First-principles data

Crystal; Symmetry; System; experiment; Theory; Atomic volume [Å3/atom]
Ce2Pt4ZnSn3; P-4m2; -2.25% biaxial strain in the (110) plane; -; PBEsol; 21
orthorhombic Ba3NiRu2Ir3As6; F222; ε_biax = -1.2% in the (100) plane; -; HSE06; 21
rhombohedral Zn2BiSbO6; R-3; -; -; PBEsol; 13
In2MnZnF6; Fm-3m; -; -; r²SCAN; 15
rhombohedral V3Cr3Sb2; R32; at p = 20 GPa; -; PBEsol; 13
orthorhombic Ti4Co3Ni; Amm2; -; -; r²SCAN; 13
tetragonal RuAl2; I4/mmm; -; -; PET-OMAD-S+D3(BJ) (machine-learned potential); 13
hexagonal Ti2TaC; P6_3/mmc; at p = 10 GPa; -; r²SCAN; 14
cubic YPo; Fm-3m; -; volume = 30.53 Å³/atom (diffraction); OFR2; 31
V4Pd; Fmmm; at 4 GPa; -; HSE06; 13
RbAlP; C2/m; -0.8% uniaxial strain along [010]; -; r²SCAN; 26
BaPbSn2O6; Amm2; -; -; r²SCAN; 14
tetragonal UCu2Si2; I4/mmm; -; volume = 15.75 Å³/atom (diffraction); PBEsol; 15
Cd2Pb; Fm-3m; -; -; r²SCAN; 29
Hf6RhPb2; P-62m; +1% uniaxial strain along [0001]; -; PBEsol; 21
Hf2SnS2Se4; P3m1; at 2 GPa; -; r²SCAN+D3(BJ); 23